DFT results

Task: estimate the PBE result for ordered Sc0.25Ga0.25Al0.5N in Pm, #6.
Answer: cell length a 5.200 Å, unit-cell edge length b 3.244 Å, lattice constant c 5.634 Å, crystal density 3.925 g/cm3, mean distance to the closest neighbouring atom 1.931 Å and cell angle beta (conventional cell) 90.17 °

Task: estimate the PET-OMat-S (machine-learned potential) result for tantalum digermanide (TaGe2) in I4/mmm, #139.
Answer: lowest optical phonon frequency at Γ (imaginary shown as negative) 144.8 1/cm

Task: estimate the PBE result for V2Ca2O5 in Pbam, #55 (-2.4% uniaxial strain along [100]) (remark: not the ground state).
Answer: volume per atom 11.8 Å3/atom

Q: What does LAK give for HfFe6Ga6 in Immm (-1.5% biaxial strain in the (001) plane)?
A: The total magnetic moment per atom is 1.06 Bohr magnetons per atom.

Task: estimate the revTPSS result for 1T-TiLiSe2.
Answer: volume per atom 18.0 Å3/atom

In the lab, TiO2 (anatase, I41/amd) shows a smallest direct gap of 3.98 eV (experiment quoted from earlier work).
Task: estimate the LDA result for titania (TiO2) in Fd-3m, #227.
Answer: calculated minimum direct band gap 3.304 eV

Task: estimate the EAM (force field) result for Al4Ni2TaTi in Pmm2, #25 (+1.5% shear strain between [001] and [010]) (remark: doubtful: it relaxed to a cell whose proportions differ from the given one's by over 8%).
Answer: energy relative to the unstrained structure 0.089 meV/atom and τ 0.116 GPa

Task: estimate the PET-OMat-S (machine-learned potential) result for Si2CGe in P3m1 (-3.6% uniaxial strain along [0001]).
Answer: lowest optical phonon frequency at Γ (imaginary shown as negative) 101.2 1/cm

Q: What does LDA give for LuHg in Pm-3m (on the lattice of LuAu)?
A: The electronic density of states near the Fermi level (within about 0.2 eV) is 0.777 states/eV per atom and the ⟨vF⟩ is 4.673 10⁵ m/s.

Task: estimate the PET-OMat-S (machine-learned potential) result for Sc2AlGa3N6 in P2/m.
Answer: E_f -0.81 eV per atom

Q: What does MACE-MPA-0 (machine-learned potential) give for MoAg in Cmmm (-1.2% uniaxial strain along [100])?
A: The lowest optical phonon frequency at Γ (imaginary shown as negative) is 77.60 1/cm.

Task: estimate the r²SCAN result for HfBa2S4 in I4/mmm, #139.
Answer: calculated band gap Eg 1.15 eV

Q: What does r²SCAN give for Nb2CN in P4/mmm, #123 (+3% shear strain between [001] and [110])?
A: The mean distance to the closest neighbouring atom is 2.222 Å, the shortest center-to-vertex distance in the N coordination polyhedron is 2.222 Å and the longest N–neighbour distance in the first coordination sphere is 2.224 Å.

In the lab, Ti2CuS4 (spinel, Fd-3m) at ambient pressure shows a band gap of 0 eV (metallic, no gap).
Task: estimate the PBEsol result for spinel Ti2CuS4 in Fd-3m, #227 (at 1.5 GPa).
Answer: calculated band gap Eg 0.00 eV

Task: estimate the Tersoff (force field) result for zincite (zinc(II) oxide) (-0.8% uniaxial strain along [1-100]).
Answer: energy relative to the unstrained structure 0.321 meV/atom and uniaxial stress σ (positive in tension) -1.054 GPa

Q: What does r²SCAN give for Ti2HfSr3O9 in P4/mmm, #123 (+2.4% uniaxial strain along [001])?
A: The average electron effective mass is 0.67 m₀.